DFT results

compound	space group	functional	remark	result	measured
Sn₃O₄F₄	P1̄	r2SCAN+rVV10	-	calculated minimum direct band gap 2.93 eV	-
Na₃Ga₃SiSe₈	P4/nbm	r2SCAN+rVV10	-	calculated bandgap energy 2.2 eV	-
Pb₇PdTi₁₆O₄₀(010)	Amm2	DFT-r2SCAN	-	surface energy σ 0.8 J/m2	-
tantalum disulfide	P6₃mc	r2SCAN+rVV10	-	V/N 20 A^3/atom	TaS2 (Fmm2): volume 35.06 Å³/atom (diffraction)
K2CuGaAs2	P42/m	r2SCAN+rVV10	-	V/N 27 A^3/atom	-
CuZn₃Al₂	P6₃/mmc	r2SCAN+rVV10	-	V/N 14 A^3/atom	-
ZrCu₄Cd(110)	F4̄3m	DFT-r2SCAN	-	work function Φ 4.5 eV	-
Ba₂Pt	P3̄m1	r2SCAN+rVV10	-	ρ 5.83 g/cm3; formation energy ΔEcp relative to the most competing phases -18 meV per atom; E_coh 4.19 eV/atom; N(EF) 0.44 per eV per atom	-
LaTiTaO₆(0001)	P312	DFT-r2SCAN	perhaps lowered by a distortion	surface energy σ 1.1 J/m2	-
Ba2AlB4O9Cl	P42nm	DFT-r2SCAN	-	net magnetization 0.0 Bohr magnetons per atom	-
Ta4CrSi3	I4/mcm	DFT-r2SCAN	-	V/N 15 A^3/atom	-
AgTaO3	Pnma	DFT-PBEsol	-	net magnetization 0.0 Bohr magnetons per atom	-